{"compound": "B2Mo3", "space_group": "P4/mbm, #127", "system": "neutral vacant molybdenum site (6-fold site), 30-atom cell, B-rich", "method": "PET-MAD-S 1.6 (machine-learned potential)", "formation energy E_f [eV]": 2.03}
{"compound": "CrN5Ti3Zr", "space_group": "I4mm, #107", "method": "r2SCAN", "near-Fermi-level density of states (DOS, window half-width ≈ 0.2 eV) [states/eV per atom]": 0.352, "spin polarization around the Fermi energy [%]": -7.16, "maximum site-projected spin moment [Bohr magnetons]": 2.280}
{"compound": "antifluorite dilithium selenide", "system": "selenium-site chlorine, 1 in 16", "method": "PBE", "remark": "doubtful", "net μ_spin per cell [Bohr magnetons]": 0.185, "maximum site-projected spin moment [Bohr magnetons]": 0.002}
{"compound": "Be3S2Se2Zn", "space_group": "R3m, #160", "method": "PBEsol", "a [Å]": 3.612, "c-axis length [Å]": 35.69, "crystal density [g/cm^3]": 3.885, "average nearest-neighbor distance ⟨d_NN⟩ [Å]": 2.163, "minimum distance between any two atoms [Å]": 2.086}
{"compound": "MoNW", "space_group": "P2/m, #10", "method": "PBE", "a [Å]": 5.026, "lattice parameter b [Å]": 2.893, "c-axis length [Å]": 5.291, "crystal density [g/cm^3]": 13.38, "average nearest-neighbor distance ⟨d_NN⟩ [Å]": 2.154, "lattice parameter β (conventional cell) [°]": 108.5}
{"compound": "C3MoSi2", "space_group": "Imm2, #44", "system": "(010) surface, 9.6 Å film", "method": "PBEsol", "average nearest-neighbor distance ⟨d_NN⟩ [Å]": 1.845, "z_max − z_min of the slab's atomic positions [Å]": 8.106, "minimum distance between any two atoms [Å]": 1.772}
{"compound": "C6Ti5W", "space_group": "C2/m, #12", "method": "LDA", "minimum distance between any two atoms [Å]": 2.118}
{"compound": "lithium iodide", "space_group": "P63mc, #186", "experiment": "LiI (P63mc): a = 4.514, c = 7.311 Å (film, X-ray diffraction)", "method": "PBE", "a [Å]": 4.575, "c-axis length [Å]": 7.414}
{"compound": "In3Al2GaP2As4", "space_group": "C2", "method": "PBE", "mean bond length at the Ga site for 4-fold coordination [Å]": 2.471, "mean bond length at the Al site for 4-fold coordination [Å]": 2.476}
{"compound": "diarsenic triselenide", "system": "neutral vacant selenium site (site 1 of 3) in a sheet, 30-atom cell, As-rich", "method": "PET-OMat-S (machine-learned potential)", "formation energy E_f [eV]": 0.90}
{"compound": "CdPSe3", "space_group": "R-3, #148", "system": "nanosheet, 1 layer", "experiment": "bulk CdPSe3 (rhombohedral, R-3): band gap = 2.28 eV", "method": "LDA", "calculated VBM–CBM gap [eV]": 1.47}
{"compound": "Hf2N3Nb", "space_group": "Cmcm, #63", "system": "(001) surface, 8.9 Å film", "method": "PBEsol", "near-Fermi-level density of states (DOS, window half-width ≈ 0.2 eV) [states/eV per atom]": 0.393}